Q: What does PET-MAD-S 1.6 (machine-learned potential) give for GaB2NP2 (P3m1, no. 156) (remark: without LO-TO splitting)?
A: The highest optical phonon frequency at Γ is 906 cm-1.

Task: estimate the PBEsol result for Cd2Be2S3Se (P3m1, no. 156) (remark: without LO-TO splitting).
Answer: highest optical phonon frequency at Γ 607 cm-1

Q: What does PBEsol give for NbLaPb2O6 (I4/m, no. 87) (remark: without LO-TO splitting)?
A: The highest optical phonon frequency at Γ is 759 cm-1.

Q: What does PET-OMAD-S+D3(BJ) (machine-learned potential) give for SnGeSe4 (C2/m, no. 12) ((100) plane strained biaxially by +1.5%, remaining dimensions unchanged) (remark: doubtful: it relaxed to a cell whose proportions differ from the given one's by over 8%; without LO-TO splitting)?
A: The highest optical phonon frequency at Γ is 245 cm-1.

Q: What does PBEsol give for SrMgZnAl (F-43m) (at 1.5 GPa) (remark: without LO-TO splitting)?
A: The highest optical phonon frequency at Γ is 232 cm-1.

Q: What does r2SCAN give for MgGeO3 (magnesium metagermanate) (R32, no. 155) (remark: without LO-TO splitting)?
A: The highest optical phonon frequency at Γ is 733 cm-1.
When MgGeO3 (R-3) is measured, the highest zone-centre phonon is 722 cm⁻¹ (powder, Raman and infrared spectroscopy).

Task: estimate the HISS result for Sn2NbCa3O9 (P-3m1, no. 164) (remark: doubtful: the run may have ended in a false, metastable or unconverged electronic or spin state; without LO-TO splitting).
Answer: highest optical phonon frequency at Γ 905 cm-1

Q: What does PET-OMAD-S (machine-learned potential) give for infinite-layer SrCuO2 (P4/mmm) (+1.6% biaxial strain in the (001) plane) (remark: without LO-TO splitting)?
A: The highest optical phonon frequency at Γ is 450 cm-1.
Measurements on unstrained SrCuO2 (Cmcm) find a highest zone-centre phonon of 580 cm⁻¹ (single crystal, polarized far-infrared reflectivity fit).